{"formula": "NbInCs2S4", "sg": "I-42m", "xc": "hybrid DFT (HSE06)", "calculated Eg (direct) [eV]": 2.48}
{"formula": "K2ZrAs2O6", "sg": "R-3m", "xc": "r2SCANh", "calculated Eg (direct) [eV]": 4.55, "crystal density [g/cm3]": 4.01}
{"formula": "Cr2S2ICl", "sg": "Pmm2", "xc": "hybrid DFT (HSE06)", "calculated Eg (direct) [eV]": 1.43}
{"formula": "NH4NaI2", "sg": "P-42m", "xc": "r2SCAN+rVV10", "calculated Eg (direct) [eV]": 3.77}
{"formula": "SrCuI3", "sg": "I-4m2", "xc": "hybrid DFT (HSE06)", "calculated Eg (direct) [eV]": 2.30, "crystal density [g/cm3]": 4.44, "energy above the convex hull of competing phases [meV per atom]": 117}
{"formula": "Pd2BrCl3", "sg": "P1", "xc": "hybrid DFT (HSE06)", "calculated Eg (direct) [eV]": 2.24}
{"formula": "thallous triiodide", "sg": "R-3m", "xc": "hybrid DFT (HSE06)", "calculated Eg (direct) [eV]": 1.91}
{"formula": "Rb2Cl4O4", "sg": "I-42m", "xc": "hybrid DFT (HSE06)", "calculated Eg (direct) [eV]": 4.53, "crystal density [g/cm3]": 2.42, "energy above the convex hull of competing phases [meV per atom]": 88}
{"formula": "Hg3Br2", "sg": "C2/m", "xc": "hybrid DFT (HSE06)", "calculated Eg (direct) [eV]": 2.07}
{"formula": "Pb4OSe3", "sg": "Pmmn", "xc": "hybrid DFT (HSE06)", "calculated Eg (direct) [eV]": 1.23}
{"formula": "Pb2B2O5", "sg": "P-1", "xc": "hybrid DFT (HSE06)", "calculated Eg (direct) [eV]": 4.07}
{"formula": "Pb3Cs2Te3Cl2", "sg": "I4/mmm", "xc": "hybrid DFT (HSE06)", "calculated Eg (direct) [eV]": 1.58}
{"formula": "Zr3Ac2O9", "sg": "P2/c", "xc": "hybrid DFT (HSE06)", "calculated Eg (direct) [eV]": 5.26, "bandgap calculated with spin–orbit coupling (SOC) [eV]": 5.16}
{"formula": "BeGeN2", "sg": "Pm", "experiment": "BeGeN2 (Pmc21): band gap = 4.9 eV (powder, diffuse reflectance)", "xc": "hybrid DFT (HSE06)", "calculated Eg (direct) [eV]": 4.83, "crystal density [g/cm3]": 4.99, "energy above the convex hull of competing phases [meV per atom]": -151}
{"formula": "AlCdSbS", "sg": "R3m", "xc": "hybrid DFT (HSE06)", "calculated Eg (direct) [eV]": 1.05}
{"formula": "BiCO3F", "sg": "Pnma", "xc": "hybrid DFT (HSE06)", "calculated Eg (direct) [eV]": 5.16, "bandgap calculated with spin–orbit coupling (SOC) [eV]": 3.89, "crystal density [g/cm3]": 4.83, "energy above the convex hull of competing phases [meV per atom]": 5}